Computed values

DFT (PBEsol) predicts that AlB2-type yttrium diboride has a volume of 11.8 Å³/atom. Measurements on it find a volume of 12.12 Å³/atom (diffraction). MACE-MPA-0+D3(BJ) (machine-learned potential) predicts that orthorhombic MgPbO2 (space group Amm2) has a volume of 14.4 Å³/atom. PET-OMAD-S (machine-learned potential) gives trigonal Ga5AlN5P (space group P3m1) (at 8 GPa) a volume of 11.8 Å³/atom. DFT (PBEsol) predicts that orthorhombic NbBi2O6 (space group Pbca) (at 5 GPa) has a volume of 12.6 Å³/atom. Experimentally, NbBi2O6 (Pbca) at ambient pressure has a volume of 13.63 Å³/atom (295 K, diffraction). DFT (PBE) gives orthorhombic Pt3In3Sn2 (space group Pmm2) (+1% biaxial strain in the (100) plane) (remark: doubtful: the k-mesh, or the interpolation on it, may be too coarse) a volume of 23.4 Å³/atom. SevenNet-0 (machine-learned potential) predicts that trigonal InScO3 (space group P3m1) has a volume of 12.3 Å³/atom. SevenNet-0 (machine-learned potential) predicts that tetragonal LuPb2AsSe6 (space group P4/mmm) has a volume of 28.3 Å³/atom. DFT-LDA predicts that tetragonal Pb2SeS (space group P-4m2) has a volume of 35.6 Å³/atom. GFN1-xTB (tight binding) gives zinc-blende indium phosphide (space group F-43m) a volume of 26.7 Å³/atom. When InP (F-43m) is measured, the volume is 25.03 Å³/atom (diffraction). PET-MAD-S 1.6 (machine-learned potential) predicts that trigonal Ni3AgIn6 (space group P3m1) (-2.4% biaxial strain in the (11-20) plane) has a volume of 18.1 Å³/atom. PET-OMAD-S (machine-learned potential) predicts that orthorhombic TiHfSi4 (space group F222) has a volume of 14.9 Å³/atom. PET-MAD-S 1.6 (machine-learned potential) predicts that galena (lead(II) sulfide) has a volume of 26.8 Å³/atom. Measurements on it find a volume of 26.15 Å³/atom (diffraction).